SeCl4 [C2/c] by LAK => volume 27.1 Å³/atom [measured: volume = 27.18 Å³/atom (diffraction)]
titanium tin carbide MAX phase by rVV10 => volume 15.3 Å³/atom
L12 PdAu3 [Pm-3m] by B3LYP => volume 18.1 Å³/atom
lead(II) metasilicate [P2/c] by DFT (PBE) => volume 15.7 Å³/atom [measured: volume = 14.79 Å³/atom (diffraction)]